Task: estimate the AM05 result for a (100) slab of MoCoNiCu (#119) (7.2 Å film).
Answer: calculated band gap 0.00 eV

Task: estimate the r2SCAN result for a (100) slab of IrSbTe (#29) (9.6 Å film) (remark: doubtful: it includes the strain energy of another functional's geometry).
Answer: surface energy 1.08 J/m2

Q: What does PBE give for a (010) slab of TiNbGe4 (#38) (3.7 Å film)?
A: The density of states within about 0.2 eV of the Fermi level is 0.735 states/eV per atom.

Task: estimate the PBEsol result for ZrC (I4/mmm) (remark: doubtful).
Answer: Drude plasma energy (along c) 3.160 eV

As measured, SnS2 (CdI2 type (C6), P-3m1) has a smallest direct gap of 2.88 eV (direct transition, optical absorption).
Q: What does HSE06@PBE give for SnS2 (Fd-3m)?
A: The calculated smallest direct gap is 2.093 eV.

As measured, undoped SiC (6-layer polytype, P63mc) has a band gap of 3.02 eV (optical).
Q: What does HSE06 give for a N-on-C substitution (NC) (site 1 of 5) in SiC (#156) (1 in 20)?
A: The calculated widest gap near the Fermi level is 2.182 eV and the calculated gap between filled and empty levels is 0.000 eV.

Task: estimate the RPBE+D3 result for Cd2BrCl3 (#42).
Answer: mean electron effective mass 0.37 m_e

Task: estimate the PBEsol result for a Br-on-S substitution (BrS) (site 4 of 5) in a sheet of W2MoS5Se (1 in 15).
Answer: net spin moment of the cell 1 μB and largest spin moment on one atom 0.364 μB

Task: estimate the PBE result for a (11-20) slab of GeSi3C3Sn (#156) (8.3 Å film).
Answer: ionization energy 4.30 eV

Q: What does vdW-DF-C09 give for a neutral vacant N site (VN) in gamma-Sn3N4 (28-atom cell, Sn-rich) (remark: doubtful: it includes the strain energy of another functional's geometry)?
A: The formation energy is 1.42 eV.

Task: estimate the SevenNet-0 (machine-learned potential) result for a (001) slab of C11b MoSi2 (15.6 Å film).
Answer: surface energy 1.18 J/m2

Task: estimate the PET-OMAD-S (machine-learned potential) result for LaScGe2Si2 (#3) (remark: doubtful: the cell and its end members may not have kept one structure).
Answer: energy of mixing from LaGeSi and ScGeSi in the I-4m2 structure 49.69 meV/atom

Task: estimate the PET-MAD-S 1.6 (machine-learned potential) result for VWN2 (#187).
Answer: lowest optical phonon at the zone centre (negative if imaginary) 195.2 cm⁻¹

Q: What does r2SCAN give for a neutral Te vacancy in MgTe (P6422) (24-atom cell)?
A: The mean outward shift of the defect site's first shell of neighbours is -0.293 Å and the largest shift of a host atom is 0.353 Å.

When bulk GaSb (F-43m) is measured, the band gap is 0.67 eV (298 K).
Q: What does PBE0@PBE give for a (110) slab of GaSb (4.3 Å film)?
A: The calculated band gap is 2.19 eV.

Task: estimate the PET-MAD-S 1.6 (machine-learned potential) result for Sc4AlN5 (#139).
Answer: formation energy -2.01 eV/atom